DFT results

Compound, Symmetry, System, Method, Remark, Result, measured
Ca2PtCuAl4, Amm2, -, DFT-r2SCAN, without LO-TO splitting, highest phonon wavenumber at q = 0 (without LO–TO splitting) 339 1/cm, -
germanium(IV) fluoride, C2/c, -, HSE06+D3, -, "calculated density 3.149 g/cm3; average nearest-neighbor distance 1.690 Å; cell angle beta (conventional cell) 117.0 deg; ⟨d_NN⟩ (Ge site, 4-fold coordination) 1.690 Å", GeF4 (I-43m): density 3.148 g/cm³ (solid)
TiRu3, Imm2, cell parameters taken from CrRu3, DFT-PBEsol, -, average DOS within approximately ±0.2 eV of the Fermi level 0.893 states/eV per atom; average electron speed at the Fermi level 4.012 10⁵ m/s, -
SrScIr2Ga2, P-3m1, -, DFT-HSE06, -, volume per atom 20 Å³/atom, -
Rb3RhO4, I4/mmm, -, AM05, -, magnetic moment 0.2 μ_B/atom, -
Co7Sn, Fm-3m, -, DFT-PBEsol, -, volume per atom 12 Å³/atom, -
Ta2MnSe4, C2/m, uud state, DFT-PBEsol, -, average nearest-neighbor distance 2.579 Å, -
CaRhAs, P213, -, DFT-HSE06, -, theoretical bandgap energy 0.0 eV, -
YLuCd2P2O2, P2/m, -, DFT-HSE06, -, theoretical bandgap energy 1.4 eV, -
C2H6Br5SeTa, Cmc21, -, rVV10, -, directionally averaged hole effective mass (harmonic mean) 2.067 m_e, -
FeCu2Au, R-3m, -, DFT-PBEsol, -, volume per atom 13 Å³/atom, -
Rh5Co, P-3m1, -, optPBE-vdW, -, magnetic moment 0.3 μ_B/atom, -
Ba2RuHgN, P4/mmm, -, r2SCAN+SOC, -, volume per atom 26 Å³/atom, -
scandium niobate, P-4m2, -, B1WC, -, theoretical E_g^dir 3.451 eV, "ScNbO4 (P2/c): optical gap 4.8 eV (from a fit with excitons, not a Tauc plot, at room temperature, by diffuse reflectance, on a powder)"
Rb2MnI4, I4/mmm, -, DFT (LDA), not the ground state, K_0 18 GPa, -
Ca5Ga2P4, Cmce, -, DFT-PBEsol, -, formation energy from the elements -0.8 eV atom⁻¹, -
Zn2Ga3AlO8, R-3m, +5.4% shear deformation between [1-100] and [0001], DFT (LDA), doubtful, directionally averaged hole effective mass (harmonic mean) 1.411 m_e, -
Ta7Mo, P4/mmm, "(001) biaxial strain, ε = +2%", EAM (force field), -, strain energy E_s 10.21 meV per atom; average in-plane stress (tensile positive) 4.626 GPa, -
Mg2ZnGeO4, C2/m, -, MS2, doubtful: it includes the strain energy of another functional's geometry, formation energy from the elements -1.8 eV atom⁻¹, -
In2GeS4, I-4m2, pressurized to 8 GPa, PET-OMat-S (machine-learned potential), -, volume per atom 20 Å³/atom, -
Ba4Mg3Li, P4/mmm, -, DFT-PBEsol, -, volume per atom 40 Å³/atom, -
I3F, Cmc21, -, DFT-r2SCAN, doubtful, electron band mass 0.55 m_e, -
AuTlCl4, C2/m, -, rev-vdW-DF2, doubtful, electron band mass 1.08 m_e, -
Ge2SiN4, Fd-3m, -1.5% biaxial strain in the (001) plane, DFT (LDA), -, volume per atom 9 Å³/atom, -